Simulation summary

compound	space group	method	result	measured
tetraindium triselenide (In4Se3)	Pnnm, No. 58	RPBE	volume 32.2 Å³/atom	-
chalcopyrite manganese germanium diarsenide	-	AM05	lattice constant a 5.743 Å; lattice constant c 10.946 Å	-
NaAsS2	P2_1/c, No. 14	revTPSS	formation energy -0.64 eV/atom	-
CuMnO2	C2/m	PET-OMat, Reuss's bound at 300 K, on a structure that the potential relaxed and DFT didn't	bulk modulus 91 GPa	bulk modulus 116 GPa (monoclinic distorted delafossite, powder, synchrotron XRD in diamond anvil cell)